Calculated properties

| Compound | Space group | Case | Method | Remark | Result | experimental value |
|---|---|---|---|---|---|---|
| orthorhombic TaAl2AsO8 | Cmmm, No. 65 | - | HSE06 | without LO-TO splitting | ω_max(Γ) 913 cm-1 | - |
| HP-bismuth trioxide | - | +0.8% biaxial strain parallel to (0001) | PBEsol | - | cell volume per atom 15.6 Å³/atom | unstrained Bi2O3 (P-421c): volume 16.88 Å³/atom (diffraction) |
| hexagonal Ti3La | P-6m2, No. 187 | - | HSE06 | - | calculated bandgap energy 0.00 eV | - |
| rhombohedral MoTaSi3C5 | R3m, No. 160 | - | r²SCAN | - | crystal density 6.012 g/cm3; ⟨dNN⟩ 1.929 Å; lattice parameter a 3.144 Å; c-axis length 40.77 Å; average Ta-site bond length (4 nearest neighbors) 2.071 Å | - |
| D022 Ni3V | I4/mmm, No. 139 | +1.5% biaxial strain parallel to (001) | MEAM (force field) | - | total energy per atom referenced to zero strain 5.328 meV/atom; mean biaxial stress (tension positive) 4.445 GPa | - |
| monoclinic ZnCaSrS3 | C2/c, No. 15 | - | r²SCAN | - | cell volume per atom 23.4 Å³/atom | - |
| hexagonal AgMgBa | P-6m2, No. 187 | - | r²SCAN | - | lowest optical phonon frequency at Γ (imaginary shown as negative) 66.72 cm-1 | - |
| CaB2SiO6 | R-3 | -1% biaxial strain in the (11-20) plane | r²SCAN | - | lowest optical phonon frequency at Γ (imaginary shown as negative) 200.2 cm-1; mean clamped-ion dielectric constant 2.979; direction-averaged n(0) 1.726 | - |
| MoAsP | C2/m | - | r²SCAN | - | θD from elastic constants 495.5 K | - |
| cubic MoHf3CN3 | Pm-3m, No. 221 | - | MACE-MPA-0 (machine-learned potential) | - | GH 142.7 GPa; isotropic Young's modulus in the Voigt–Reuss–Hill (VRH) scheme 367.1 GPa; C11 561.3 GPa; C12 148.0 GPa; C44 111.0 GPa; Poisson's ratio (Voigt–Reuss–Hill average) 0.286 | - |
| AlGa3N4 | Amm2 | - | HSE06 | - | highest zone-center phonon frequency of the computed cell 780.3 cm-1; GaN–AlN mixing energy (P42/mnm endmembers as reference) 4.922 meV/atom | - |
| In3Al3As2N3Sb | Cm | - | optB88-vdW | - | N(E) within ~0.4 eV of EF 0.112 states/eV per atom | - |
| AgIn2PS2 | I-4m2 | - | r²SCAN | - | electron band mass 0.10 m_e | - |
| trigonal WV5C3 | P3m1, No. 156 | - | r²SCAN+SOC | - | N(E) within ~0.2 eV of EF 0.521 states/eV per atom | - |
| trigonal Ti2HfTe6 | P-31m, No. 162 | -3% biaxial strain parallel to (0001) | r²SCAN+rVV10 | - | N(E) within ~0.2 eV of EF 0.413 states/eV per atom; mean biaxial stress (tension positive) -2.823 GPa | - |
| rhombohedral Pd (palladium) | R-3m, No. 166 | - | RPA@r²SCAN | - | total energy with respect to the face-centered cubic phase 84.53 meV/atom | - |
| monoclinic Zn3MgS4 | C2/m, No. 12 | - | LC-ωPBE | without LO-TO splitting | ω_max(Γ) 332 cm-1 | - |
| tetragonal NiMgO2 | I4_1/amd, No. 141 | - | OFR2 | not the ground state; doubtful: it includes the strain energy of another functional's geometry | heat of formation -1.81 eV atom⁻¹ | - |
| Pb2O3 | P21/c | at 4 GPa | r²SCAN | - | cell volume per atom 15.0 Å³/atom | Pb2O3 (P21/c) at ambient pressure: volume 15.28 Å³/atom (diffraction) |
| rhombohedral CaSrTe2 | R-3m, No. 166 | - | PBEsol | - | ΔE (vs. P4/mmm phase) -15.09 meV/atom | - |
| L10 PdNi | - | - | HSE06 | without LO-TO splitting | ω_max(Γ) 225 cm-1 | - |
| rhombohedral Zn4Hg2S5Se | R3m, No. 160 | +1% biaxial strain parallel to (0001) | HSE06 | - | calculated bandgap energy 1.55 eV | - |
| Rb4SiCN4 | C2/m | - | r²SCAN | without LO-TO splitting | ω_max(Γ) 1959 cm-1 | - |
| tetragonal YMg5 | P4/mmm, No. 123 | - | HSE06 | - | heat of formation -0.05 eV atom⁻¹ | - |